First-principles data

MoPt [Pmma] / r²SCAN+rVV10 / lattice constant a: 4.465 Å / lattice constant b: 2.721 Å / lattice constant c: 4.937 Å; vs expt.: a = 4.475, b = 2.729, c = 4.914 Å (on the paper's own axes)
α-NbO2 [I41/a] / HSEsol / calculated band gap: 1.40 eV; vs expt.: band gap = 0.88 eV
bcc Ba / revPBE / longitudinal speed of sound: 2.10 km/s / transverse speed of sound: 1.24 km/s / Debye temperature: 95.7 K; vs expt.: longitudinal speed of sound = 2080 m/s (295 K), transverse speed of sound = 1160 m/s (295 K), Debye temperature = 111 K (compiled low-temperature limit)
galaxite (Al2MnO4) / rVV10 / spin moment of Mn: 3.86 μB; vs expt.: ordered moment = 3.7 μB (spinel, for Mn, neutron diffraction)
GdFe3(BO3)4 [R32] / r²SCAN0 / formation energy: -2.61 eV/atom
CuH [P63mc] / PBEsol, Reuss's bound at 300 K, on the crystal relaxed again in that / bulk modulus: 111 GPa; vs expt.: bulk modulus = 72.5 GPa (298 K, DAC XRD compression)
perovskite ZnKF3 / BLYP / lattice constant a: 4.162 Å; vs expt.: a = 4.056 Å (cubic perovskite)
CsCl-type IrLu / r²SCAN+D4 / net magnetic moment: 0.00 μB/atom
monoclinic Mg7Si4O16H2 [C2, no. 5] / MS2 (remark: in the model cell's axes, which needn't be the real crystal's) / elastic constant C11: 265 GPa / elastic constant C12: 69.0 GPa / elastic constant C13: 91.8 GPa / elastic constant C33: 289 GPa / elastic constant C44: 91.7 GPa / elastic constant C66: 86.0 GPa
orthorhombic Sn2Hg3K2S8 [Aea2, no. 41] / BLYP / calculated least direct gap: 1.58 eV
eulytine-type Bi4Ge3O12 / RPBE / formation energy: -1.34 eV/atom
zinc-blende InSb / r²SCAN+D4 / lattice constant a: 6.532 Å; vs expt.: a = 6.479 Å (zincblende)
BaMgF4 [Cmc21] / HSE06+D3 / isotropic shear modulus: 34.1 GPa / isotropic Young's modulus: 86.7 GPa / isotropic Poisson's ratio: 0.269 / elastic constant C11: 145 GPa / elastic constant C12: 36.3 GPa / elastic constant C13: 68.6 GPa; vs expt.: shear modulus = 33.18 GPa (orthorhombic, 293 K, Hill average of measured single-crystal constants, ultrasonic pulse), Poisson's ratio = 0.269 (orthorhombic, 293 K, Hill average of single-crystal constants, ultrasonic pulse)
theta-Al2Cu [I4/mcm, no. 140] / rVV10 / elastic constant C33: 188 GPa / elastic constant C44: 22.6 GPa / elastic constant C66: 40.0 GPa
tetragonal LaOCl [P4/nmm], on the r2SCAN structure / r²SCAN0 / calculated band gap: 6.75 eV
strontianite (SrCO3) [Pnma] / revPBE, Reuss's bound, as under hydrostatic pressure / bulk modulus: 48 GPa; vs expt.: bulk modulus = 58 GPa (strontianite, diamond-anvil direct volume measurement)
orthorhombic IrSi / r²SCAN, corrected for spin-orbit coupling / formation energy: -0.71 eV/atom; vs expt.: formation enthalpy = -134 kJ/mol (298 K)
CsSmGeSe4 [P212121] / optB86b-vdW / volume: 31.0 Å³/atom; vs expt.: volume = 31.04 Å³/atom (298 K, diffraction)
HoPO4 [I41/amd] / PBE / isotropic shear modulus: 63.4 GPa / isotropic Young's modulus: 165 GPa / isotropic Poisson's ratio: 0.301 / elastic constant C11: 251 GPa / elastic constant C12: 27.9 GPa / elastic constant C13: 94.5 GPa; vs expt.: Young's modulus = 170 GPa (polycrystal, 98% dense), Poisson's ratio = 0.299 (polycrystal, 98% dense)
body-centered cubic K / vdW-DF-cx / bulk modulus: 3 GPa; vs expt.: bulk modulus = 3.33 GPa (cubic, 298 K)
AlB2-type LuB2 / r2SCAN / volume: 11.1 Å³/atom; vs expt.: volume = 11.26 Å³/atom (diffraction)
rutile FeF2 / r²SCAN0 / spin moment of Fe: 3.48 μB; vs expt.: ordered moment = 4 μB (for Fe, 23 K)
B2 ZrRu [Pm-3m] / r²SCAN+rVV10 / lattice constant a: 3.250 Å; vs expt.: a = 3.25 Å (CsCl type)
orthorhombic Sn2ZnNa2S6 [Fdd2, no. 43] / RPBE / volume: 28.4 Å³/atom; vs expt.: volume = 25.28 Å³/atom (293 K, diffraction)
cubic antiperovskite Ni3MgC / BEEF-vdW / formation energy: -0.10 eV/atom
smithsonite (ZnCO3) / B3LYP / lattice constant a: 4.694 Å / lattice constant c: 15.278 Å; vs expt.: a = 4.653, c = 15.025 Å (calcite type (smithsonite), 299 K, X-ray diffraction)
altaite (PbTe) / r²SCAN+rVV10, at 300 K with vibrations / volume: 34.8 Å³/atom; vs expt.: volume = 33.60 Å³/atom (diffraction)
zinc-blende ZnSe, at the r²SCAN equilibrium geometry / G0W0 from r²SCAN, plus r²SCAN's shift by spin-orbit coupling / calculated band gap: 2.64 eV; vs expt.: band gap = 2.7 eV (zincblende, 298 K)
rock-salt RbBr [Fm-3m, no. 225] / revTPSS / longitudinal speed of sound: 2.50 km/s / transverse speed of sound: 1.40 km/s / Debye temperature: 129 K; vs expt.: longitudinal speed of sound = 2.587 km/s (NaCl structure, polycrystal, derived from elastic constants and density, VRH average), transverse speed of sound = 1.37 km/s (B1, polycrystal), Debye temperature = 131 K
elpasolite BiAgCs2Br6 / vdW-DF3-opt2 / isotropic shear modulus: 10.1 GPa / isotropic Young's modulus: 26.9 GPa / isotropic Poisson's ratio: 0.333 / elastic constant C11: 47.2 GPa / elastic constant C12: 16.7 GPa / elastic constant C13: 16.7 GPa; vs expt.: Young's modulus = 22.6 GPa, C11 = 40.2 GPa (single crystal, 293 K, Brillouin light scattering), C12 = 17.6 GPa (by inelastic x-ray scattering, on a single crystal)
cubic LaB6 [Pm-3m, no. 221] / revPBE+D3 / isotropic shear modulus: 139 GPa / isotropic Young's modulus: 332 GPa / isotropic Poisson's ratio: 0.195 / elastic constant C11: 496 GPa / elastic constant C12: 23.8 GPa / elastic constant C13: 23.8 GPa; vs expt.: Young's modulus = 479 GPa (298 K), Poisson's ratio = 0.2, C11 = 453.3 GPa (single crystal, 300 K, sound velocity), C12 = 18.2 GPa (single crystal, 300 K, sound velocity)
orthorhombic ZnGeN2 [Pna21] / PBE0 / calculated least direct gap: 3.98 eV; vs expt.: band gap = 3.2 eV